Task: estimate the r2SCAN result for monoclinic ZnCu₂GeSeS₂Te (Cm, monoclinic).
Answer: volume 21.3 Å3/atom

Q: What does LDA give for tetragonal Ag₂Cs₃Br (P4/mmm, tetragonal)?
A: The incompressibility is 16 GPa.

Q: What does PBEsol give for hexagonal CuCdBa (P6̄m2, hexagonal)?
A: The ρ_0λ averaged over transport directions is 14.42 10⁻¹⁶ Ω m², the bulk resistivity × MFP, basal plane is 13.07 10⁻¹⁶ Ω m², the ρ_0λ along c is 18.18 10⁻¹⁶ Ω m², the Poisson's ratio (Voigt–Reuss–Hill average) is 0.373, the polycrystalline longitudinal elastic wave velocity v_l is 2.800 km/s and the aggregate shear-wave velocity V_S is 1.260 km/s.

Q: What does MACE-MPA-0 (machine-learned potential) give for hexagonal diamond tin (-1.5% biaxial (0001) strain at constant perpendicular cell length) (remark: without LO-TO splitting)?
A: The highest Γ-point phonon frequency is 171 cm^-1.
In experiments on unstrained Sn (beta-Sn, body-centred tetragonal, I41/amd), the highest zone-centre phonon is 125.1 cm⁻¹ (300 K, Raman scattering).

Q: What does r2SCAN give for chalcostibite copper antimony disulfide (Pnma, orthorhombic) (uniaxial strain ∥ [100]: +3%)?
A: The wavenumber of the lowest-lying optical phonon at the Brillouin zone centre (negative if imaginary) is 34.27 cm^-1, the average lattice thermal conductivity at room temperature is 2.792 W/m·K and the average κ_L at room temperature (isotopically pure) is 2.800 W/m·K.
In the lab, unstrained CuSbS2 (Pnma) shows a thermal conductivity of 1.5 W/(m K) (300 K).

Q: What does HSE06 give for CaZnSSe (Pmm2)?
A: The computed lowest direct bandgap is 2.761 eV.

Task: estimate the r2SCAN result for trigonal Cs₃F₂I (P3̄m1, trigonal) (remark: without LO-TO splitting).
Answer: highest Γ-point phonon frequency 189 cm^-1

Q: What does r2SCAN give for rhombohedral YMg₂SbO₆ (R3̄, rhombohedral)?
A: The total (electronic + ionic) dielectric constant is 11.0.

Q: What does PET-OMat-S (machine-learned potential) give for trigonal AuBa₂ (P3̄m1, trigonal) (remark: without LO-TO splitting)?
A: The highest Γ-point phonon frequency is 84 cm^-1.

Q: What does r2SCAN+D3(BJ)-ATM give for TaNbW2B2 (Pm)?
A: The density of electronic states g(E) within roughly 0.4 eV on either side of the Fermi level is 0.352 states/eV per atom.

Q: What does PBEsol give for Cs2NaLiSe2 (P-4m2)?
A: The volume is 30.5 Å3/atom.

Task: estimate the PBEsol result for monoclinic PtNiNb (C2/c, monoclinic) (+3% isotropic strain within the (001) plane).
Answer: density of electronic states g(E) within roughly 0.2 eV on either side of the Fermi level 0.708 states/eV per atom, ΔE vs. the undeformed cell 34.54 meV per atom and half-trace of the in-plane stress tensor (compression negative) 12.13 GPa

Task: estimate the r2SCAN result for GaAl6P4As3 (R3m) (-1% biaxial strain in the (11-20) plane).
Answer: volume 21.2 Å3/atom

Q: What does HSE06 give for rhombohedral AlHf₂C (R3m, rhombohedral)?
A: The density of electronic states g(E) within roughly 0.2 eV on either side of the Fermi level is 0.203 states/eV per atom and the average Fermi velocity is 7.039 10⁵ m/s.

Task: estimate the r2SCAN result for tetragonal TlMgRbF₄ (I4mm, tetragonal).
Answer: cell length a 4.031 angstrom, c 14.04 angstrom, mass density 5.678 g/cm^3, average nearest-neighbor distance 2.238 angstrom, shortest bond length from Tl to its first coordination sphere 2.851 angstrom and longest Tl bond length in the first coordination shell 3.008 angstrom

Q: What does LDA give for tetragonal InNb₅ (P4/mmm, tetragonal)?
A: The density of electronic states g(E) within roughly 0.2 eV on either side of the Fermi level is 0.801 states/eV per atom.

Q: What does r2SCAN give for orthorhombic Cd₃BeSe₂Te₂ (Pmm2, orthorhombic) (at the lattice parameters of BeHg₃Se₂Te₂)?
A: The wavenumber of the lowest-lying optical phonon at the Brillouin zone centre (negative if imaginary) is 30.80 cm^-1.

Task: estimate the PET-OMat-S+D3(BJ) (machine-learned potential) result for BaCaPCl (R3m).
Answer: ΔH_f -1.78 eV atom⁻¹

Task: estimate the optB88-vdW result for tetragonal ordered Ga₀.₅Al₀.₅Bi (I4̄2d, tetragonal).
Answer: ΔH_f -0.02 eV atom⁻¹

Task: estimate the revM11 result for orthorhombic ordered K₁.₅Li₀.₅O (Ibam, orthorhombic).
Answer: computed electronic band gap 7.68 eV

Q: What does PBEsol give for rhombohedral InTlBr₃ (R3, rhombohedral)?
A: The m_e* is 0.38 m_e.

Q: What does PBEsol give for MgPbSeS (I41md)?
A: The m_e* is 0.18 m_e.

Task: estimate the r2SCAN result for SrCa3Ge4 (Cm).
Answer: density of electronic states g(E) within roughly 0.2 eV on either side of the Fermi level 0.351 states/eV per atom

Q: What does PET-MAD-S 1.6 (machine-learned potential) give for trigonal Ca₂BaBr₆ (P3̄1m, trigonal)?
A: The volume is 36.9 Å3/atom.